Simulation summary

Formula & Symmetry & Case & Theory & Result & experimental value \\
\hline
GeVP3 & Pnma, no. 62 & - & PBE & lattice constant a 6.057 Å; lattice constant b 9.793 Å; lattice constant c 6.093 Å & - \\
barium bismuth tantalum oxide Ba2BiTaO6 & Amm2, no. 38 & - & PBEsol & lattice constant a 8.311 Å; lattice constant b 6.292 Å; lattice constant c 6.382 Å; density 7.568 g/cm³; mean distance to the nearest neighbour 2.148 Å; shortest distance from Bi to another atom 2.235 Å & - \\
SnGeO4 & Cmmm & -3% biaxial strain in the (010) plane & PBE & lattice constant a 6.331 Å; lattice constant b 6.696 Å; lattice constant c 2.994 Å; density 6.681 g/cm³; mean distance to the nearest neighbour 1.901 Å; shortest distance from O to its first shell of neighbours 1.844 Å & - \\
AgSb2Au & Cmmm, no. 65 & - & LDA & lattice constant a 3.072 Å; lattice constant b 5.649 Å; lattice constant c 9.925 Å; density 10.57 g/cm³; mean distance to the nearest neighbour 2.909 Å; shortest distance from Au to its first shell of neighbours 2.900 Å & - \\
ordered SnS0.5Se0.5 & Amm2, no. 38 & biaxially strained by -1% in the (001) plane & rev-vdW-DF2 & lattice constant a 4.152 Å; lattice constant b 4.144 Å; lattice constant c 11.65 Å; density 5.773 g/cm³; mean distance to the nearest neighbour 2.679 Å; shortest distance from Sn to its first shell of neighbours 2.611 Å & - \\
ordered GaP0.25Sb0.75 & Amm2, no. 38 & - & PBE & lattice constant a 4.275 Å; lattice constant b 8.554 Å; lattice constant c 12.09 Å; density 5.073 g/cm³; mean distance to the nearest neighbour 2.546 Å & - \\
ordered W0.5Mo0.5SeTe & P3m1, no. 156 & - & rVV10 & lattice constant a 3.473 Å; lattice constant c 27.43 Å; density 8.031 g/cm³; mean distance to the nearest neighbour 2.658 Å; shortest distance from Mo to its first shell of neighbours 2.596 Å; longest distance from Mo to its first shell of neighbours 2.743 Å & - \\
ordered Sn0.5Si0.5O2 & I4_1md, no. 109 & biaxially strained by -1.2% in the (001) plane & r2SCAN & lattice constant a 6.295 Å; lattice constant c 5.940 Å; density 5.949 g/cm³; mean distance to the nearest neighbour 1.804 Å; shortest distance from Sn to its first shell of neighbours 1.979 Å; longest distance from Sn to its first shell of neighbours 2.051 Å & - \\
HfSnS2Se2 & C2, no. 5 & - & PBEsol & lattice constant a 8.116 Å; lattice constant b 10.58 Å; lattice constant c 5.709 Å; density 4.938 g/cm³; mean distance to the nearest neighbour 2.435 Å; β of the conventional cell 134.6 ° & - \\
ordered Hg0.6Zn0.2Cd0.2Se0.2Te0.8 & Cm, no. 8 & biaxially strained by +1.6% in the (010) plane & PBE & lattice constant a 24.13 Å; lattice constant b 4.516 Å; lattice constant c 6.583 Å; density 6.585 g/cm³; mean distance to the nearest neighbour 2.755 Å; shortest distance from Se to its first shell of neighbours 2.724 Å & - \\
HfRh3 & Pm-3m & at 5 GPa & PBEsol & lattice constant a 3.864 Å; density 14.03 g/cm³; mean distance to the nearest neighbour 2.732 Å; shortest distance from Rh to its first shell of neighbours 2.732 Å; longest distance from Rh to its first shell of neighbours 2.732 Å; change in volume -1.907 % & HfRh3 (Cu3Au type, Pm-3m) at ambient pressure: a = 3.911 Å \\
intermetallic Mg3Ag13 & P4mm, no. 99 & biaxially strained by -2% in the (001) plane & PBEsol & lattice constant a 3.987 Å; lattice constant c 16.70 Å; density 9.227 g/cm³; mean distance to the nearest neighbour 2.820 Å; shortest distance from Mg to its first shell of neighbours 2.819 Å; longest distance from Mg to its first shell of neighbours 2.916 Å & - \\
intermetallic PdNiAg2 & Pmmm, no. 47 & ↑↓↑↓ spin stacking of (010) planes & PBE & lattice constant a 2.799 Å; lattice constant b 3.949 Å; lattice constant c 5.596 Å; density 10.23 g/cm³; mean distance to the nearest neighbour 2.747 Å & - \\
Y2Sc2InN5 & I4mm & +1% biaxial strain in the (001) plane & PBEsol & lattice constant a 3.343 Å; lattice constant c 23.22 Å; density 5.793 g/cm³; mean distance to the nearest neighbour 2.264 Å; shortest distance from N to its first shell of neighbours 2.207 Å; longest distance from N to its first shell of neighbours 2.497 Å & - \\
ordered Zr0.25Ti0.75Si2 & Amm2, no. 38 & - & r2SCAN & lattice constant a 7.175 Å; lattice constant b 3.574 Å; lattice constant c 13.91 Å; density 4.277 g/cm³; mean distance to the nearest neighbour 2.503 Å & - \\
WMoTe4 & P-3m1 & +0.75% biaxial strain in the (0001) plane & rev-vdW-DF2 & lattice constant a 3.561 Å; lattice constant c 28.07 Å; density 8.512 g/cm³; mean distance to the nearest neighbour 2.739 Å; shortest distance from W to its first shell of neighbours 2.741 Å; longest distance from W to its first shell of neighbours 2.741 Å & - \\
MnFeCoSi & I-4 & - & PBE & lattice constant a 9.096 Å; lattice constant c 4.613 Å & - \\
Ti4CN & I-4m2 & - & PBEsol & lattice constant a 4.157 Å; lattice constant c 8.801 Å; density 4.748 g/cm³; mean distance to the nearest neighbour 2.056 Å; shortest distance from Ti to its first shell of neighbours 2.045 Å; longest distance from Ti to its first shell of neighbours 2.085 Å & - \\
magnesium manganese oxide MgMn4O8 & R-3m, no. 166 & NSP calculation & PBEsol & lattice constant a 5.406 Å; lattice constant c 15.21 Å; density 4.815 g/cm³; mean distance to the nearest neighbour 1.906 Å & - \\
Ni6MgAlC2 & P4/mmm & at 15 GPa & PBE & lattice constant a 3.705 Å; lattice constant c 7.438 Å; density 6.951 g/cm³; mean distance to the nearest neighbour 1.996 Å; shortest distance from Al to its first shell of neighbours 2.536 Å; longest distance from Al to its first shell of neighbours 2.620 Å & - \\
GaAl2B3N6 & Amm2 & at 2 GPa & PBE+D3(BJ) & lattice constant a 5.963 Å; lattice constant b 2.890 Å; lattice constant c 15.00 Å; density 3.085 g/cm³; mean distance to the nearest neighbour 1.663 Å; shortest distance from B to its first shell of neighbours 1.664 Å & - \\
lithium copper bromide LiCuBr2 & - & sheet & PBE & lattice constant a 4.196 Å; mean distance to the nearest neighbour 2.521 Å; height between the outermost atoms 2.796 Å; shortest distance from Cu to its first shell of neighbours 2.521 Å; longest distance from Cu to its first shell of neighbours 2.521 Å & - \\
niobium manganese silicide Nb5Mn5Si6 & P31m, no. 157 & P = 2 GPa & PBE & lattice constant a 7.207 Å; lattice constant c 5.041 Å; density 6.647 g/cm³; mean distance to the nearest neighbour 2.464 Å; shortest distance from Nb to its first shell of neighbours 2.458 Å; longest distance from Nb to its first shell of neighbours 3.222 Å & - \\
lanthanum yttrium aluminum oxide LaYAl2O6 & R32, no. 155 & uniaxial strain ∥ [0001]: -0.8% & PBE & lattice constant a 5.369 Å; lattice constant c 12.90 Å; density 5.843 g/cm³; mean distance to the nearest neighbour 2.001 Å; shortest distance from La to its first shell of neighbours 2.416 Å; longest distance from La to its first shell of neighbours 2.416 Å & - \\
iron nickel antimonide FeNiSb6 & C2/m, no. 12 & - & PBE & lattice constant a 12.92 Å; lattice constant b 9.152 Å; lattice constant c 9.149 Å; β of the conventional cell 134.9 ° & - \\
ordered Cd0.25Zn0.75Se0.25Te0.75 & P3m1, no. 156 & P = 1.5 GPa & PBEsol & lattice constant a 4.230 Å; lattice constant c 14.04 Å; density 5.882 g/cm³; mean distance to the nearest neighbour 2.579 Å; shortest distance from Te to its first shell of neighbours 2.591 Å; longest distance from Te to its first shell of neighbours 2.723 Å & - \\
ordered Sn0.5Ge0.25Si0.25O2 & Pmmm, no. 47 & - & PBE & lattice constant a 3.032 Å; lattice constant b 6.540 Å; lattice constant c 6.559 Å; density 5.952 g/cm³; mean distance to the nearest neighbour 1.938 Å & - \\
tantalum tungsten nitride Ta3W3N4 & P4mm, no. 99 & - & PBEsol & lattice constant a 3.019 Å; lattice constant c 12.58 Å; density 16.66 g/cm³; mean distance to the nearest neighbour 2.169 Å & - \\
beta-diplatinum silicide & - & biaxially strained by +1.2% in the (0001) plane & PBEsol & lattice constant a 6.569 Å; lattice constant c 3.476 Å; density 16.04 g/cm³; mean distance to the nearest neighbour 2.431 Å; shortest distance from Pt to its first shell of neighbours 2.383 Å; longest distance from Pt to its first shell of neighbours 2.834 Å & unstrained Pt2Si (β, Fe2P type, P-62m): a = 6.436, c = 3.569 Å, density = 16.271 g/cm³ (X-ray density) \\
PbGeF2I2 & R-3m, no. 166 & - & rev-vdW-DF2 & lattice constant a 4.012 Å; lattice constant c 33.15 Å; density 6.163 g/cm³; mean distance to the nearest neighbour 2.800 Å & - \\
niobium monophosphide & I4_1md, no. 109 & - & r2SCAN & lattice constant a 3.339 Å; lattice constant c 11.46 Å; density 6.440 g/cm³; mean distance to the nearest neighbour 2.540 Å & a = 3.331, c = 11.365 Å, density = 6.5 g/cm³ (tetragonal, 298 K) \\
calcium zirconium trioxide & Cm, no. 8 & biaxially strained by -1.6% in the (010) plane & r2SCAN & lattice constant a 13.86 Å; lattice constant b 3.405 Å; lattice constant c 8.320 Å; density 4.629 g/cm³; mean distance to the nearest neighbour 2.088 Å; shortest distance from Zr to its first shell of neighbours 1.941 Å & unstrained CaZrO3 (perovskite type, Pnma): density = 4.621 g/cm³ (X-ray cell volume) \\